{"compound": "Ag3CuAu2Sn2", "space_group": "Pm", "method": "PBEsol", "average volume per atom [Å³ per atom]": 17.6}
{"compound": "Fe3Al", "space_group": "Fm-3m", "system": "lattice parameters set to Fe3Ga values", "experiment": "unstrained Fe3Al (Fm-3m): band gap 0 eV (metallic, no gap)", "method": "r2SCAN", "theoretical band gap [eV]": 0.00}
{"compound": "Li4Nb3Mn3Te2O16", "space_group": "Cm", "system": "uniaxially strained by +2.4% along [010]", "method": "PET-OMat-S (machine-learned potential)", "remark": "not the ground state", "average volume per atom [Å³ per atom]": 12.9}
{"compound": "GeBiSbTe4", "system": "sheet, +2% uniaxial strain in its plane, at right angles to a shortest lattice vector, other dimensions held", "method": "LDA", "remark": "doubtful", "CBM depth below vacuum [eV]": 5.39}
{"compound": "Ca2NH", "space_group": "P-3m1", "method": "PBE", "isotropic shear modulus μ (Hill approximation) [GPa]": 23.29, "isotropic Young's modulus in the Voigt–Reuss–Hill (VRH) scheme [GPa]": 60.08, "elastic stiffness c11 [GPa]": 126.5, "elastic stiffness c12 [GPa]": 39.39, "elastic stiffness c13 [GPa]": 0.93}
{"compound": "NbSe2", "system": "2D slab, under an in-plane biaxial strain of +2%", "method": "PET-MAD-S 1.6 (machine-learned potential)", "wavenumber of the lowest-lying optical phonon at the Brillouin zone centre (negative if imaginary) [cm-1]": 108.7}
{"compound": "ordered Ga0.75Al0.25N", "space_group": "R-3m", "system": "-0.75% (0001) biaxial strain", "method": "PBE+D4", "electron effective mass m* [mₑ]": 0.26}
{"compound": "HfTaTi2O8", "space_group": "Pmmm", "method": "PET-OMat-S (machine-learned potential)", "compression modulus [GPa]": 209}
{"compound": "Hf2Zr3CN4", "space_group": "R-3m", "method": "r2SCAN", "average volume per atom [Å³ per atom]": 12.0}
{"compound": "TaNbO5", "space_group": "P2/m", "method": "r2SCAN", "theoretical band gap [eV]": 2.24}
{"compound": "PdNiSi", "space_group": "P-62m", "method": "vdW-DF", "DOS near EF (about ±0.2 eV) [states/eV per atom]": 0.231}
{"compound": "ZnS", "space_group": "P63mc", "system": "+1.6% (0001) biaxial strain", "experiment": "unstrained ZnS (phase not stated): electron mass 0.27 m_e", "method": "PBEsol", "electron effective mass m* [mₑ]": 0.16}
{"compound": "Sn3S5Se", "space_group": "Cm", "system": "+2.25% shear deformation between [100] and [010]", "method": "HSE06@PBE", "remark": "doubtful: the k-points may have missed a band edge, or a crossing of bands", "theoretical direct band gap [eV]": 1.852}
{"compound": "BaGa2", "space_group": "P4/nmm", "method": "PBE", "average volume per atom [Å³ per atom]": 29.2}
{"compound": "alpha-LiFePO4", "experiment": "saturation moment per atom 0.6286 μB (orthorhombic olivine, single crystal, in a saturating field, 5 K, pulsed-field magnetization)", "method": "PBE+U", "net magnetization [μB/atom]": 0.00}
{"compound": "Si4CSn3", "space_group": "Pm", "system": "at 1 GPa", "method": "SevenNet-0 (machine-learned potential)", "average volume per atom [Å³ per atom]": 22.1}
{"compound": "InHF2", "space_group": "P4/mmm", "system": "(001) in-plane biaxial strain of -2.4%, no out-of-plane cell relaxation", "method": "PBE", "hole eff. mass (directional harmonic avg.) [mₑ]": 0.577}
{"compound": "ordered Sn0.25Ge0.25Si0.5O2", "space_group": "P321", "system": "P321-ordered, unlike-pair fraction 100%", "method": "MACE-MPA-0 (machine-learned potential)", "formation enthalpy [eV/atom]": -2.29}
{"compound": "BaCaTi2O6", "space_group": "Amm2", "system": "on the lattice of BaSrTi2O6", "method": "PBEsol", "remark": "without LO-TO splitting", "top zone-centre optical mode [cm-1]": 783}
{"compound": "VSn3S4Se4", "space_group": "P-3m1", "method": "PBE+D3(BJ)", "lattice parameter along the a axis [Å]": 3.656, "unit-cell edge length c [Å]": 23.23, "theoretical density [g/cm3]": 5.256, "average nearest-neighbour interatomic distance [Å]": 2.588}
{"compound": "Ca2SbTaO6", "space_group": "I4/m", "method": "PBEsol", "remark": "doubtful: it includes the strain energy of another functional's geometry", "formation enthalpy [eV/atom]": -2.54}
{"compound": "ScGa4AlN6", "space_group": "P3m1", "method": "LDA", "theoretical band gap [eV]": 2.15}
{"compound": "ordered Ga0.25Al0.75N", "space_group": "P3m1", "system": "(0001) in-plane biaxial strain of +3%, no out-of-plane cell relaxation", "experiment": "Ga0.25Al0.75N (alloy, wurtzite, P63mc): band gap 5.25 eV (film, 300 K, deep-UV photoluminescence)", "method": "mBJ", "theoretical band gap [eV]": 4.07}
{"compound": "Sb2Te3", "system": "2D slab", "method": "PBEsol", "lattice parameter along the a axis [Å]": 4.236, "average nearest-neighbour interatomic distance [Å]": 3.013, "distance between the outermost atomic planes [Å]": 7.344, "smallest first-neighbour distance of antimony [Å]": 2.981, "distance from antimony to the furthest atom in its first coordination sphere [Å]": 3.139}